GGA-PBEsol gives ScNiAl4 (space group P21/m) (remark: doubtful: it relaxed to a cell whose proportions differ from the given one's by over 8%) a density of states within about 0.4 eV of the Fermi level of 0.330 states/eV per atom, a shear modulus (Hill average) of 60.39 GPa, a Young's modulus (Hill average) of 151.8 GPa, a Poisson's ratio (Hill average) of 0.257, a longitudinal speed of sound in a polycrystal of 7.085 km/s and a transverse speed of sound in a polycrystal of 4.051 km/s.
GGA-PBEsol predicts that Cs4TlBi3 (space group Pmm2) has a density of states within about 0.4 eV of the Fermi level of 0.462 states/eV per atom.
r2SCAN meta-GGA predicts that AgGaTe2 (space group R3m) has a volume of 31.3 Å³/atom. When AgGaTe2 (I-42d) is measured, the volume is 29.51 Å³/atom (diffraction).
r2SCAN+D3(BJ) gives the point defect Hg_In in MgZrIrIn (space group F-43m) (1 in 8) a calculated widest gap near the Fermi level of 0.842 eV and a calculated gap between filled and empty levels of 0.000 eV.
DFT-LDA predicts that the (100) surface of Zr2Co2Sn (space group Cmmm) (3.9 Å film) has a surface energy of 2.21 J/m2.
BEEF-vdW gives Ta8Ru (space group I4/mmm) a density of states within about 0.4 eV of the Fermi level of 0.982 states/eV per atom.
r2SCAN+SOC gives the point defect Pb_Sc in CrB-type ScSi (space group Cmcm) (1 in 14) (remark: doubtful: it includes the strain energy of another functional's geometry) a substitution energy of 3.79 eV.
MACE-MPA-0 (machine-learned potential) predicts that Cd4SeS3 (space group Amm2) has a bulk modulus of 46 GPa.
r2SCAN meta-GGA gives I substituting for Se (site 1 of 5) in Hf3ZrS3Se5 (space group P1) (1 in 10) (remark: doubtful: it includes the strain energy of another functional's geometry) a substitution energy of 0.68 eV.
mBEEF predicts that the neutral point defect B_i in La2GaSb4 (space group P-4m2) (28-atom cell) has a density of states within about 0.4 eV of the Fermi level of 0.386 states/eV per atom.
GGA-PBEsol predicts that the (110) surface plane of CrCo5Ga4 (space group P4/mmm) (6.0 Å film) has a work function of 4.87 eV.
optB86b-vdW predicts that the neutral point defect V_Se in Ni2Se3 (space group R-3c) (30-atom cell, Ni-rich) (remark: doubtful: it includes the strain energy of another functional's geometry) has a formation energy of 0.96 eV.